With rVV10, we obtain for In2Al4N3Sb3 [P3m1] (at 6 GPa) a volume of 18.2 Å³ per atom.
Calculations on In4N3F3 [C2] with PET-MAD-S 1.6 (machine-learned potential) yield a volume of 14.0 Å³ per atom.
With rev-vdW-DF2, we obtain for wurtzite AlN (under biaxial strain of +2.4% in the (0001) plane) a volume of 10.9 Å³ per atom. In experiments on unstrained AlN (P63mc), the volume is 10.43 Å³/atom (diffraction).
Calculations on VTaO4 [P-4m2] with PET-OMat-S (machine-learned potential) yield a volume of 10.3 Å³ per atom.